Simulation summary

- Cs$_{2}$O$_{4}$Sr [Fddd]: DFT-r2SCAN calculated minimum direct band gap 2.63 eV
- B2CSe [I-42d]: DFT-HSE06 calculated minimum direct band gap 1.57 eV
- BaCa$_{2}$N$_{2}$ [P$\bar{3}$m1]: DFT-HSE06 calculated minimum direct band gap 2.07 eV
- Ba$_{3}$Br$_{8}$Pb [I4/mmm]: DFT-HSE06 calculated minimum direct band gap 4.64 eV
- SrAgPoF [P4/nmm]: DFT-HSE06 calculated minimum direct band gap 1.36 eV
- Li$_{2}$O$_{4}$W(IV): DFT-HSE06 calculated minimum direct band gap 5.36 eV
- U5O13 [P2/m]: r²SCAN+rVV10 calculated minimum direct band gap 0.61 eV
- Cr$_{2}$F$_{6}$K [Cm]: PBE+U calculated minimum direct band gap 0.89 eV
- CaFeAlTe4 [P3m1]: DFT-PBE calculated minimum direct band gap 0.21 eV
- AsO$_{4}$Yb [Cmcm]: DFT-HSE06 calculated minimum direct band gap 4.37 eV, volumetric mass density 6.04 g/cc
- InO$_{6}$Sc$_{3}$ [R3]: r²SCAN+rVV10 calculated minimum direct band gap 4.63 eV
- AlSbTe [I-4m2]: r²SCANh calculated minimum direct band gap 2.60 eV, volumetric mass density 3.48 g/cc, E$_{compound}$ − E$_{competing}$ phases 90 meV atom⁻¹
- Li2MgSnS4 [P21/c]: DFT-r2SCAN calculated minimum direct band gap 2.83 eV
- NaO$_{6}$RbTa$_{2}$ [Fm$\bar{3}$m]: DFT-r2SCAN calculated minimum direct band gap 2.65 eV
- F$_{2}$HgO$_{2}$Pb [Fdd2]: DFT-HSE06 calculated minimum direct band gap 1.24 eV
- La2PtO4 [I4/mmm]: DFT-HSE06 calculated minimum direct band gap 2.41 eV, volumetric mass density 8.58 g/cc, E$_{compound}$ − E$_{competing}$ phases 70 meV atom⁻¹
- F$_{6}$InKNi [P$\bar{3}$1c]: r²SCAN+U calculated minimum direct band gap 4.90 eV
- CdCl$_{6}$Cs$_{2}$Pd [I4/mmm]: DFT-HSE06 calculated minimum direct band gap 2.26 eV
- delafossite AgInO$_{2}$ [R$\bar{3}$m]: DFT-HSE06 calculated minimum direct band gap 2.52 eV [experiment: smallest direct gap 3.0 eV (3-layer polytype, powder, diffuse reflectance)]
- Bi2Ge3Te6 [R-3m]: DFT-HSE06 calculated minimum direct band gap 0.98 eV [experiment: band gap 0.24 eV (0 K)]
- Bi$_{4}$Br$_{2}$Ru [C2/m]: DFT-HSE06 calculated minimum direct band gap 1.01 eV
- Ba$_{2}$CoO$_{6}$W [Fm$\bar{3}$m]: DFT-PBE calculated minimum direct band gap 0.47 eV
- CuCrO4 [Cmcm]: r²SCAN+U calculated minimum direct band gap 0.87 eV
- CoGe$_{2}$O$_{6}$Rb [Cmcm]: DFT-HSE06 calculated minimum direct band gap 5.01 eV